DFT results

NbCrO₄ (No. 119); TPSS; theoretical band gap: 0.00 eV [measured: NbCrO4 (alloy, P42/mnm): band gap 2.39 eV (UV-vis diffuse reflectance)]
Al₆TaTi (No. 65), -1.5% (010) biaxial strain; r2SCAN; lattice parameter a: 5.325 Å; lattice constant b: 8.602 Å; c lattice constant: 5.328 Å; crystal density: 5.316 g/cm³; average nearest-neighbor distance ⟨dNN⟩: 2.658 Å; smallest first-neighbour distance of titanium: 2.663 Å
Li2TaNbO6 (Cm); PBE; theoretical Eg (direct): 3.293 eV
Ga₃In₂PAs₄ (No. 160); revTPSS (remark: doubtful: it includes the strain energy of another functional's geometry); enthalpy of formation: -0.23 eV atom⁻¹
Ni₃FeSi₂ (No. 164), at 6 gigapascals; WC; theoretical band gap: 0.00 eV
InCuO (Cmme); PBEsol; DOS near EF (about ±0.4 eV): 0.179 states/eV per atom
B2AlSb3 (C2221); PET-OMAD-S+D3(BJ) (machine-learned potential); bulk modulus B0: 83 GPa
Ti₂BiLiO₆ (No. 123), in the LiBiHf₂O₆ lattice; PBE; theoretical Eg (direct): 1.849 eV
TiZrSr₂O₆ (No. 99); HSE06; theoretical Eg (direct): 3.839 eV
rock-salt KCl; HSE06@PBE; theoretical band gap: 6.55 eV [measured: band gap 8.5 eV]
CdI2-type PtSe₂; r2SCAN+rVV10 (remark: doubtful: it relaxed to a cell whose proportions differ from the given one's by over 8%); volume per atom: 21.3 Å^3/atom [measured: volume 20.18 Å³/atom (diffraction)]
TiO₂ (No. 205), in the SnO₂ lattice; PBE; average nearest-neighbor distance ⟨dNN⟩: 2.111 Å; avg. NN distance at the Ti site (6 neighbors): 2.111 Å
zinc-blende GaP (F-43m), +2% biaxial strain in the (110) plane, other dimensions held; PBEsol; softest optical mode frequency at q = 0 (negative if unstable): 334.4 cm^-1
Bi2RuFeO6 (R3); PET-OMat-S (machine-learned potential); Voigt–Reuss–Hill shear modulus: 32.95 GPa; polycrystalline Young's modulus (Hill): 89.41 GPa; elastic constant C11: 187.4 GPa; elastic constant C12: 127.7 GPa; elastic constant C13: 70.90 GPa; elastic constant C33: 104.5 GPa
Sn₂BiKO₆ (No. 123); PBEsol (remark: doubtful); theoretical band gap: 1.70 eV
ice VIII (H2O) (I41/amd); PBE+D3(BJ) (remark: doubtful); smallest first-neighbour distance of oxygen: 0.991 Å; longest O bond length in the first coordination shell: 0.991 Å